{"formula": "orthorhombic Ca₂Ge", "xc": "AM05", "volume [Å³ per atom]": 27.1, "expt.": "Ca2Ge (P63mc): volume 31.39 Å³/atom (diffraction)"}
{"formula": "orthorhombic FeLaO₃", "sg": "#62", "xc": "RPBE", "volume [Å³ per atom]": 12.8, "expt.": "volume 12.14 Å³/atom (275 K, diffraction)"}
{"formula": "wurtzite-stannite Cu2CdGeS4", "sg": "Pmn21", "xc": "HSEsol", "volume [Å³ per atom]": 19.4, "expt.": "volume 19.85 Å³/atom (diffraction)"}
{"formula": "Th₃Si₂", "sg": "#127", "xc": "SCAN", "volume [Å³ per atom]": 25.4, "expt.": "volume 25.50 Å³/atom (diffraction)"}
{"formula": "Sn₂Ir", "sg": "#225", "xc": "BLYP", "volume [Å³ per atom]": 23.7, "expt.": "volume 21.22 Å³/atom (diffraction)"}
{"formula": "Cu₂BaGeS₄", "sg": "#152", "xc": "optB88-vdW", "volume [Å³ per atom]": 22.0, "expt.": "Cu2BaGeS4 (P31): volume 21.65 Å³/atom (diffraction)"}
{"formula": "Na₃Li(SO₄)₂·6H₂O", "sg": "#161", "xc": "HSE06+D3", "volume [Å³ per atom]": 9.3}
{"formula": "Mo₂FeRbO₈", "sg": "#164", "xc": "r2SCAN0", "volume [Å³ per atom]": 17.3}
{"formula": "La₃Si₂", "sg": "#127", "xc": "HSE", "volume [Å³ per atom]": 28.2}
{"formula": "Sr2ZnSn2OS6", "sg": "P-421m", "xc": "RPBE", "volume [Å³ per atom]": 26.8}
{"formula": "B1 NbC", "xc": "GGA-PBEsol", "volume [Å³ per atom]": 11.0, "expt.": "volume 11.16 Å³/atom (diffraction)"}
{"formula": "alpha-W₂LuKO₈", "xc": "vdW-DF3-opt2", "volume [Å³ per atom]": 12.9, "expt.": "volume 12.78 Å³/atom (293 K, diffraction)"}
{"formula": "Ca3Ga3TaSi2O14", "sg": "P321", "xc": "vdW-DF3-opt2", "volume [Å³ per atom]": 12.4, "expt.": "volume 12.35 Å³/atom (diffraction)"}
{"formula": "Heusler MnRh₂Ge", "xc": "BEEF-vdW", "volume [Å³ per atom]": 14.2}
{"formula": "AsSeI", "sg": "#14", "xc": "BLYP", "remark": "it relaxed far from the starting structure", "volume [Å³ per atom]": 67.8, "expt.": "volume 30.09 Å³/atom (diffraction)"}
{"formula": "Na₂Te", "sg": "#225", "xc": "r2SCAN+rVV10", "volume [Å³ per atom]": 31.6, "expt.": "volume 32.60 Å³/atom (diffraction)"}
{"formula": "chernovite (YAsO₄)", "xc": "RPBE", "volume [Å³ per atom]": 13.9, "expt.": "volume 12.40 Å³/atom (diffraction)"}
{"formula": "zinc-blende ZnS", "sg": "F-43m", "case": "on the r2SCAN structure", "xc": "AFQMC", "remark": "in a supercell of 8 atoms, carried to the infinite crystal by the RPA", "volume [Å³ per atom]": 19.7, "expt.": "volume 19.09 Å³/atom (diffraction)"}
{"formula": "2MC-Sb₅O₇I", "xc": "PBE+D3", "volume [Å³ per atom]": 18.8, "expt.": "volume 19.20 Å³/atom (diffraction)"}
{"formula": "ScAg2", "sg": "I4/mmm", "xc": "rev-vdW-DF2", "volume [Å³ per atom]": 18.5}
{"formula": "celestine (SrSO₄)", "sg": "#62", "xc": "r2SCAN+D3", "volume [Å³ per atom]": 12.6, "expt.": "volume 12.79 Å³/atom (diffraction)"}
{"formula": "L12 Pt₃Cr", "sg": "#221", "xc": "r2SCAN0", "volume [Å³ per atom]": 14.8, "expt.": "volume 14.52 Å³/atom (diffraction)"}
{"formula": "L12 PdAu3", "sg": "Pm-3m", "xc": "BLYP", "volume [Å³ per atom]": 18.6}
{"formula": "Cu₄YBa₂O₈", "sg": "#65", "xc": "vdW-DF-cx", "volume [Å³ per atom]": 13.3, "expt.": "volume 13.42 Å³/atom (11 K, diffraction)"}